formula, symmetry, system, expt., functional, remark, result
Zn6STe5, Cm, +1% biaxial strain in the (010) plane, -, PBE, -, volume per atom 28.0 Å³ per atom
ScSbSe₂Te, -, 2D form, -, PBEsol, -, calculated band gap 0.63 eV
scandium indium nitride (ScInN₂), P4/mmm, -, -, MS2, -, volume per atom 12.1 Å³ per atom
tin silicide (SnSi₃), P3m1, constrained to the GeSi₃ lattice, -, PBE, -, calculated band gap 0.00 eV
Hf₂S₃Se, Imm2, -, -, r2SCAN+D3(BJ), -, mass per unit volume 6.445 g/cc; average nearest-neighbor distance 2.556 Å; a 3.548 Å; lattice constant b 25.17 Å; lattice parameter c 6.140 Å; ⟨d⟩ from the Hf site to its 6 NNs 2.586 Å
WMo3S8, Pmm2, -1% biaxial strain in the (010) plane, -, GFN1-xTB (tight binding), doubtful: it relaxed to a cell whose proportions differ from the given one's by over 8%, calculated band gap 1.21 eV
zinc-blende ZnS, F4̄3m, (001) in-plane biaxial strain of +2%, unstrained ZnS (F-43m): volume = 19.09 Å³/atom (diffraction), PBE, -, volume per atom 20.5 Å³ per atom
SnGeSiCO₈, Imm2, -, -, HSE06, -, calculated band gap 3.87 eV
MoOs₂Al intermetallic, Fm3̄m, -, -, PBE, doubtful: it includes the strain energy of another functional's geometry, formation energy from the elements -0.10 eV/atom
Ti₂SSe₃, -, "2D form, in-plane uniaxial ε = -0.75%, ⊥ shortest lattice translation", -, PBEsol, -, E_vac − EF 5.36 eV
cerium boride (CeB₆), Pm3̄m, +1% axial strain in the [111] direction, "unstrained CeB6 (Pm-3m): highest zone-centre phonon = 1271 cm⁻¹ (single crystal, 300 K, Raman scattering)", r2SCAN, without LO-TO splitting, highest phonon wavenumber at q = 0 (without LO–TO splitting) 1292 cm^-1
NiPdGeSi, Pm, at 9 GPa, -, WC, -, DOS near EF (about ±0.4 eV) 0.269 states/eV per atom
β-TiBr₃, P6₃/mcm, (0001) in-plane biaxial strain of +1.2%, unstrained TiBr3 (R-3): volume = 28.21 Å³/atom (diffraction), LDA, -, volume per atom 24.9 Å³ per atom
monoclinic ZrO₂, P2₁/c, +2% axial strain in the [010] direction, -, PBE, doubtful: it includes the strain energy of another functional's geometry, strain energy per atom 1.795 meV atom⁻¹
ZrSSe, -, 2D form, -, PBEsol, doubtful, ionisation energy 5.76 eV
BN, -, 2D form, -, PW91, -, electron affinity 1.19 eV